Computed values

Within HSE06+D3, C16H11N3 (P-1) (at a pressure of 2 GPa) is found to have a volume of 8.7 Å3/atom. Measurements on C16H11N3 (P-1) at ambient pressure find a volume of 9.89 Å³/atom (293 K, diffraction).
CrZn (P4/nmm) was studied in HSE06, where its volume equals 12.8 Å3/atom.
Sr2SnTe5 (Cm) was studied in r2SCAN, where its volume equals 36.4 Å3/atom.
GaAlPAs (Pmm2) ((001) in-plane biaxial strain of -2%) was studied in LDA, where its volume equals 20.8 Å3/atom.
lithium hydrosulfide (Pmc21) was studied in PBEsol, where its volume equals 15.2 Å3/atom. Experiment gives LiHS (Pmc21) a volume of 15.81 Å³/atom (diffraction).
Au8Ag3 (C2/m) ((001) in-plane biaxial strain of -1.5%) was studied in EAM (force field), where its volume equals 16.7 Å3/atom.
Within vdW-DF2, C4HClN2S2 (P21/c) (at a pressure of 1 GPa) is found to have a volume of 15.9 Å3/atom. Experiment gives C4HClN2S2 (P21/c) at ambient pressure a volume of 16.40 Å³/atom (100 K, diffraction).
Within r2SCAN, Hf3MoC2N2 (R-3m) is found to have a volume of 11.4 Å3/atom.
Within PET-OMat-S (machine-learned potential), Ni8SbP2 (C2/m) is found to have a volume of 12.1 Å3/atom.
Within r2SCAN, LaRuC2 (P41) is found to have a volume of 15.0 Å3/atom.
Within GFN1-xTB (tight binding), In4GaP4Sb (R3m) is found to have a volume of 26.8 Å3/atom.
Within rev-vdW-DF2, montroydite (mercury(II) oxide) (Pnma) is found to have a volume of 16.7 Å3/atom. Experiment gives HgO (Pnma) a volume of 16.07 Å³/atom (diffraction).
Within PBEsol, In2TaNbO8 (P2) ((010) in-plane biaxial strain of -1.2%) is found to have a volume of 11.9 Å3/atom.
Within r2SCAN, selenium (Pm-3m) is found to have a volume of 22.2 Å3/atom. In the lab, Se (P21/c) shows a volume of 30.13 Å³/atom (diffraction).
V5Al4 (I4/mmm) was studied in PBEsol, where its volume equals 14.0 Å3/atom.
Sn4Ge5Si5 (R3m) ((0001) in-plane biaxial strain of -1%) was studied in PET-OMat-S (machine-learned potential), where its volume equals 25.5 Å3/atom.
Within r2SCAN+D3(BJ), TiMoS3Se (R3m) is found to have a volume of 19.0 Å3/atom.
Within MACE-MPA-0 (machine-learned potential), TaCoCu4 (F-43m) is found to have a volume of 12.3 Å3/atom.
Within PBEsol, IrSn2 (Fm-3m) is found to have a volume of 21.2 Å3/atom. As measured, it has a volume of 21.22 Å³/atom (diffraction).
Mg2ScVO6 (R3) was studied in WC, where its volume equals 10.5 Å3/atom.
ordered Cd0.25Zn0.75O (P-4m2) ((001) in-plane biaxial strain of -0.75%) was studied in LDA, where its volume equals 12.3 Å3/atom.
V3PbC (Cmcm) (at 16 GPa) was studied in r2SCAN, where its volume equals 13.0 Å3/atom.
Within r2SCAN+rVV10, PoBiBr (P3m1) (+3% [11-20] uniaxial strain) is found to have a volume of 36.1 Å3/atom.
Within r2SCAN, Zn4HgSeTe4 (P1) ((001) in-plane biaxial strain of +2.4%) is found to have a volume of 29.3 Å3/atom.